First-principles data

DFT (r2SCAN) predicts that NaTa3O8 [Ibam] has a volume of 11.0 Å³/atom. In experiments on NaTa3O8 (Ibam), the volume is 11.05 Å³/atom (diffraction).

r2SCAN+D4 gives trigonal Bi4 Ge1 Te7 [P3̄m1] a volume of 33.9 Å³/atom.

DFT (r2SCAN) predicts that orthorhombic Ir1 Sc1 Si2 [Pnma] has a volume of 16.7 Å³/atom.

DFT (r2SCAN) predicts that tetragonal Co4 Fe3 Ge1 [P4/nmm] has a volume of 11.5 Å³/atom.